Computed values

## rhombohedral BiSbI$_{6}$ in R3
HSE06@PBE results
calculated E$_{g}$: 2.74 eV

## rhombohedral LaYAl$_{2}$O$_{6}$ in R32
DFT (PBE) results
lattice constant a: 5.362 Å
length of lattice vector c: 13.00 Å

## monoclinic CdMnCl$_{4}$ in P2/m, two-dimensional structure, thickness of 2 layers
r2SCAN+rVV10 results
largest local spin magnetic moment μ$_{spin}$: 4.535 μ_B

## zinc monoxide
PET-OMAD-S (machine-learned potential) results
V/N: 11.8 Å³/atom
expt.: volume 11.90 Å³/atom (298 K, diffraction)

## rhombohedral ordered ScIn$_{0.5}$Al$_{0.5}$O$_{3}$ in R3, magnesium on the scandium site (Mg$_\text{Sc}$) (site 1 of 2), 1 of 8 replaced
DFT (PBEsol) results
lattice constant a: 5.236 Å
length of lattice vector c: 13.81 Å
mean dopant–neighbour distance over the 6 closest atoms: 2.117 Å
atomic volume change ΔΩ/Ω$_{0}$: -0.462 %

## B2 CoFe, (110) surface, 9.9 Å slab
DFT (PBE) results
work function φ: 4.65 eV

## tetragonal LaIrGe$_{3}$ in I4mm, antimony on the germanium site (Sb$_\text{Ge}$) (5-fold site), 1 of 15 replaced
r2SCAN meta-GGA results
lattice constant a: 4.484 Å
length of lattice vector c: 10.13 Å
mean dopant–nearest-neighbour distance: 2.552 Å
atomic volume change ΔΩ/Ω$_{0}$: 1.932 %

## NbWSe4 in Cm
PBE+D3(BJ) results
N(E) within ~0.2 eV of E$_{F}$: 0.496 states/eV per atom